According to DFT-PBE, BaTaTe3 [P63/mmc] has a density of states within about 0.2 eV of the Fermi energy of 0.436 states/eV per atom.
According to PBE0@PBE, orthorhombic InS [Pnnm] (at 3 GPa) has a calculated bandgap energy of 1.56 eV. Measurements on InS (β, orthorhombic, Pnnm) at ambient pressure find a band gap of 2.07 eV (indirect).
At the DFT (r2SCAN) level, Ba3CaV2O9 [P63/mmc] shows a max. atomic spin moment m_s of 0.000 μB.
According to DFT-PBEsol, LaAu2Si2 [I4/mmm] has a density of states within about 0.2 eV of the Fermi energy of 0.280 states/eV per atom.
According to LAK, HfSnGe2O8 [Cmm2] (+2.25% biaxial strain in the (001) plane) has a calculated bandgap energy of 2.39 eV.
According to DFT-PBEsol, GeSe2 [I-42d] (uniaxially strained by +3% along [001]) has a calculated smallest valence-to-conduction band gap at the same k-point of 1.302 eV. In the lab, unstrained GeSe2 (P21/c) shows a band gap of 2.5 eV (crystalline).
According to DFT-PBE, Li4AgF5 [I4/mmm] has a hole eff. mass (directional harmonic avg.) of 1.035 m₀.
At the PBE+D3(BJ) level, In3GaS4 [P3m1] (remark: doubtful) shows an ε_∞ (isotropic average) of 7.113 and an isotropically averaged refractive index n(λ → ∞) of 2.667.
According to MACE-MPA-0 (machine-learned potential), RbKAu2 [Fm-3m] (at 3 GPa) has a minimum optical phonon frequency ω_min at the Γ point (imaginary modes negative) of 39.84 cm^-1.
According to PET-OMAD-S (machine-learned potential), cubic Sb2Pb2O7 (uniaxially strained by +1% along [110]) has a cell volume per atom of 14.2 Å³/atom. Measurements on unstrained Sb2Pb2O7 (Fd-3m) find a volume of 12.78 Å³/atom (diffraction).
According to DFT-PBEsol, BiNbSb2O10 [Pm] (remark: doubtful) has a density of states within about 0.4 eV of the Fermi energy of 0.114 states/eV per atom.
At the DFT-PBEsol level, Co [Fm-3m] (remark: doubtful) shows a cell volume per atom of 9.9 Å³/atom. In the lab, Co (Fm-3m) shows a volume of 11.13 Å³/atom (291 K, diffraction).
According to GLLB-SC, Sn3Ge3N8 [C2] (uniaxially strained by +1% along [100]) has an effective mass of electrons of 0.16 m₀.
At the DFT (LDA) level, 4H-SnSe2 shows a bulk elastic modulus of 38 GPa.
According to DFT (LDA), Pb2ZnF6 [I4/mmm] has a cell volume per atom of 13.0 Å³/atom.
According to r2SCANh, BaSrTi2O6 [R3m] has a calculated smallest valence-to-conduction band gap at the same k-point of 3.349 eV. In the lab, BaSrTi2O6 (alloy, Pm-3m) shows a smallest direct gap of 3.96 eV (film, optical transmittance).
At the HSE06@PBE level, LaYO3 [P3m1] shows a calculated bandgap energy of 5.92 eV.
At the BLYP level, K3BiNb2O9 [P4mm] shows a density of states within about 0.4 eV of the Fermi energy of 0.148 states/eV per atom.
According to DFT (r2SCAN), WSiC2 [P3m1] ((0001) in-plane biaxial strain of -3.6%, no out-of-plane cell relaxation) has a Fermi-level density of states of 0.290 states/eV per atom and a mean magnitude of the group velocity on the Fermi surface of 4.524 10⁵ m/s.
According to DFT-PBEsol, Ir2PtNiSi4 [Pm] has a formation enthalpy of -0.72 eV atom⁻¹.
According to LAK, Zr3C2 [P63/mmc] has a density of states within about 0.2 eV of the Fermi energy of 0.233 states/eV per atom.
At the DFT-PBE level, TiTaAl2 [P3m1] ((0001) plane strained biaxially by +2.4%) shows a relative change in the (0001) interplanar spacing of -1.264 %.
According to rigid-ion Morse (force field), MgSnO3 [R32] has a minimum optical phonon frequency ω_min at the Γ point (imaginary modes negative) of 182.1 cm^-1.
According to DFT-PBE, LaErPAs [R3m] (uniaxially strained by +1.5% along [0001]) has an a-axis length of 4.181 Å, a unit cell dimension c of 20.82 Å, a crystal density of 6.513 g/cm^3, an avg. NN distance r_NN of 2.930 Å, a shortest bond length from P to its first coordination sphere of 2.894 Å and a first-shell P bond distance (max.) of 2.993 Å.
At the HSE06@PBE level, LuYTa2O8 [C2] shows a calculated smallest valence-to-conduction band gap at the same k-point of 6.163 eV.
According to DFT (r2SCAN), TiZr2TaSi4 [Pmmm] (remark: doubtful: it includes the strain energy of another functional's geometry) has a formation enthalpy of -0.44 eV atom⁻¹.
According to RPBE, Mn2Fe2PtNi5 [P4mm] (+1% uniaxial strain along [001]) has a calculated bandgap energy of 0.00 eV.
At the DFT-PBEsol level, V [Im-3m] (+1.5% biaxial strain in the (110) plane, other dimensions held) shows an avg. NN distance r_NN of 2.575 Å, a shortest bond length from V to its first coordination sphere of 2.575 Å and a first-shell V bond distance (max.) of 2.601 Å.
At the DFT-PBEsol level, ScAl3N4 [Pm-3m] (uniaxially strained by +2% along [110]) shows a crystal density of 4.059 g/cm^3, an avg. NN distance r_NN of 2.079 Å, a shortest bond length from Al to its first coordination sphere of 2.079 Å, a first-shell Al bond distance (max.) of 2.115 Å and a mean lateral strain ε_lat of -0.324 %.
According to PBE+U, Mn3SiO5 [C2/m] has a net magnetization of 0.00 μ_B/atom.
According to DFT-PBE, Ge2HfN4 [Pm] (+3% biaxial strain in the (010) plane) (remark: doubtful) has a hole eff. mass (directional harmonic avg.) of 1.109 m₀.
At the DFT-PBEsol level, CaHfAsBr [Pmm2] shows a crystal density of 6.929 g/cm^3, an avg. NN distance r_NN of 2.698 Å, an a-axis length of 4.062 Å, a b lattice parameter of 5.394 Å, a unit cell dimension c of 4.084 Å and a mean distance between the hafnium site and the 6 closest atoms of 2.820 Å.